Simulation summary

formula	symmetry	method	V/N [Å^3/atom]	experiment
YScIn	P63/mmc	r2SCAN+rVV10	25.4	-
Co2ZnB	C2/m	PBEsol	9.6	-
As2TeSe2	C2/m	r2SCAN	27.6	-
ThB4O8	C2/c	HSE06	8.6	-
SrAu2Bi4	P42/mnm	r2SCAN+rVV10	28.8	-
CuPt-ordered Ga0.5Al0.5As	-	r2SCAN+rVV10	22.6	-
TiNiSi-type MnNiGe	-	r2SCAN	13.2	-
Zn2FeAlTi2(PO4)6	R3	r2SCAN+U	11.8	-
U3Pt3Sn4	I-43d	r2SCAN	23.5	-
Sc2MgAl5	P4/mmm	r2SCAN	17.8	-
Zn16TcSi15O48	P1	PBE0	14.0	-
KGdCu2P2	P-3m1	r2SCAN	20.2	-
ZrFeSi	Pnma	r2SCAN	15.4	-
HoScRh8B8	P-4m2	r2SCAN	11.4	-
Gd2ReO5	P4/n	r2SCAN	13.1	volume 13.13 Å³/atom (diffraction)
Ga8AlGe3Br32	C2/m	rev-vdW-DF2	32.5	-